DFT results

We ran SevenNet-l3i5 (machine-learned potential) on the neutral Ni vacancy (V_Ni) in dinickel silicide (Ni2Si) (Fm-3m, No. 225) (in the nickel-rich limit, using a cell of 24 atoms) and found that its defect formation enthalpy ΔH_f is 1.10 eV.
We ran GGA-PBE on a Bi substitutional on Mo (Bi_Mo) in 2H-moly disulfide (biaxial ε_∥ = +1% on (0001), doping level 1/8) and found that its largest atomic spin magnetic moment is 0.222 μ_B.
When the (10-10) surface of WTiC2 (R-3m) (5.3 Å film) is calculated with PET-OMAD-S (machine-learned potential), the surface energy σ is 3.49 J m-2.
When W3MoSe5Te3 (P3m1, No. 156) is calculated with r2SCAN+rVV10, the calculated width of the largest electronic gap close to E_F is 0.212 eV and the calculated ε(lowest unoccupied) − ε(highest occupied) is 0.212 eV.
When an Au substitutional on Zn (Au_Zn) in Mg2ZnO3 (P-3m1, No. 164) (1 of 4 replaced) is calculated with PBE+D3(BJ), the total magnetic moment per cell is 0.998 μ_B and the largest atomic spin magnetic moment is 0.498 μ_B.
We ran LDA on In3GaSe4 (Cm, No. 8) and found that its calculated E_gap is 0.16 eV.
We ran LDA on the neutral Se vacancy (V_Se) (site 2 of 2) in niobium(IV) selenide (NbSe2) (P63/mmc, No. 194) (36-atom simulation cell) and found that its N(E) within ~0.4 eV of E_F is 0.563 states/eV per atom.
We ran GGA-PBEsol on WP2 (C2/m) and found that its a is 8.461 Å, its b is 3.150 Å, its length of lattice vector c is 7.453 Å, its mass per unit volume is 9.419 g/cm3, its mean nearest-neighbour distance is 2.379 Å and its conventional unit-cell parameter β is 119.2 degrees. When it is measured, a = 8.49, b = 3.162, c = 7.456 Å (alpha, monoclinic OsGe2-type, single crystal, single-crystal X-ray diffraction, on the paper's own axes) and the density is 9.3 g/cm³ (α).
We ran PET-OMAD-S (machine-learned potential) on Pb4SnSe5 (I4/mmm) and found that its E_form is -0.51 eV atom⁻¹.
We ran GGA-PBE on the (010) face of HfZrSe4 (P21/m, No. 11) (5.9-Å-thick slab) and found that its surface energy σ is 0.81 J m-2.
When the neutral O vacancy (V_O) (next to 2 Mg and 2 Mo) in Mg2Mo3O8 (P63mc, No. 186) (26-atom simulation cell) is calculated with LDA (remark: doubtful: the average over energy may be far from the value at the Fermi level itself, and can even change the other way), the N(E) within ~0.4 eV of E_F is 0.158 states/eV per atom.
When SnPbS2 (P4/mmm) is calculated with HSE (remark: doubtful: it includes the strain energy of another functional's geometry), the ΔE_mix vs. Fm-3m PbS and Fm-3m SnS is 3.209 meV atom⁻¹.
We ran GGA-PBE on the (10-10) face of wurtzite cadmium monosulfide (P63mc, No. 186) (7.3-Å-thick slab) and found that its calculated E_gap is 1.61 eV. Experiment gives bulk CdS (P63mc) a band gap of 2.4 eV (295 K).
When Zr6CN3 (R3, No. 146) is calculated with GGA-PBE, the N(E) within ~0.4 eV of E_F is 0.546 states/eV per atom.
When PdPt2Ni (Pmmm) is calculated with MACE-MPA-0 (machine-learned potential), the mean atomic volume is 14.5 Å3/atom.
When the (11-20) face of InGaSe3 (R3c, No. 161) (13.6-Å-thick slab) is calculated with r²SCAN, the ionization potential is 6.15 eV.